DFT results

Q: What does r2SCAN+D4 give for ThTeClF in P21/m?
A: The volume is 24 Å³/atom.

Task: estimate the r2SCAN+rVV10 result for Sb2Te5O16F8 in P-1.
Answer: volume 12 Å³/atom

Task: estimate the DFT (PBEsol) result for cubic LaB<sub>6</sub> in No. 221.
Answer: volume 10 Å³/atom
Experimentally, it has a volume of 10.26 Å³/atom (diffraction).

Task: estimate the r2SCAN+rVV10 result for Bi2O2Te in I4/mmm.
Answer: volume 20 Å³/atom

Q: What does DFT (r2SCAN) give for rhombohedral KNi<sub>12</sub>B<sub>6</sub> in No. 166?
A: The volume is 10 Å³/atom.

Q: What does DFT (r2SCAN) give for rhombohedral Ba<sub>3</sub>Ta<sub>2</sub>O<sub>8</sub> in No. 166?
A: The volume is 17 Å³/atom.

Task: estimate the DFT (r2SCAN) result for ScIr3B4 in P63/m.
Answer: volume 11 Å³/atom
When it is measured, the volume is 10.69 Å³/atom (diffraction).

Task: estimate the vdW-DF-cx result for monoclinic IF<sub>5</sub> in No. 8.
Answer: volume 18 Å³/atom
In the lab, IF5 (C2/c) shows a volume of 15.91 Å³/atom (diffraction).

Task: estimate the DFT (r2SCAN) result for cubic EuIrP in No. 198.
Answer: volume 20 Å³/atom

Q: What does HSE06+D3 give for tetragonal TlPb<sub>2</sub>O<sub>2</sub>Br in No. 99?
A: The volume is 23 Å³/atom.

Task: estimate the DFT (r2SCAN) result for cubic LiRuSn<sub>2</sub> in No. 225.
Answer: volume 17 Å³/atom

Task: estimate the DFT (r2SCAN) result for orthorhombic ZrGaSb in No. 63.
Answer: volume 21 Å³/atom

Task: estimate the DFT (r2SCAN) result for cubic CuCl in No. 205.
Answer: volume 17 Å³/atom
In experiments on CuCl (P63mc), the volume is 21.25 Å³/atom (diffraction).

Task: estimate the DFT (r2SCAN) result for RaNi12B6 in R-3m.
Answer: volume 11 Å³/atom

Task: estimate the hybrid DFT (HSE06) result for hexagonal ScAlCO in No. 186.
Answer: volume 12 Å³/atom
Experiment gives ScAlCO (R-3m) a volume of 11.55 Å³/atom (293 K, diffraction).

Task: estimate the DFT (r2SCAN) result for monoclinic Cs<sub>3</sub>IrF<sub>6</sub> in No. 12.
Answer: volume 22 Å³/atom

Task: estimate the r2SCAN+rVV10 result for cubic BaPtGa in No. 198.
Answer: volume 27 Å³/atom

Q: What does DFT (r2SCAN) give for scotlandite (PbSO<sub>3</sub>)?
A: The volume is 15 Å³/atom.
Experimentally, it has a volume of 14.77 Å³/atom (diffraction).

Task: estimate the DFT (r2SCAN) result for triclinic ScZrF<sub>7</sub> in No. 1.
Answer: volume 13 Å³/atom

Task: estimate the DFT (r2SCAN) result for rhombohedral Ba<sub>4</sub>Pd<sub>9</sub>Ag<sub>4</sub>H<sub>2</sub> in No. 166 (ISPIN = 1).
Answer: volume 20 Å³/atom

Q: What does r2SCAN+rVV10 give for monoclinic CdP<sub>2</sub>O<sub>6</sub> in No. 15?
A: The volume is 13 Å³/atom.
In the lab, CdP2O6 (Pbca) shows a volume of 12.86 Å³/atom (diffraction).

Task: estimate the DFT (r2SCAN) result for orthorhombic TaNi<sub>6</sub>Sn in No. 25.
Answer: volume 12 Å³/atom

Task: estimate the DFT (r2SCAN) result for orthorhombic Ra<sub>2</sub>PdAg in No. 38.
Answer: volume 36 Å³/atom

Task: estimate the r2SCAN+rVV10 result for hexagonal SrC<sub>6</sub> in No. 194.
Answer: volume 11 Å³/atom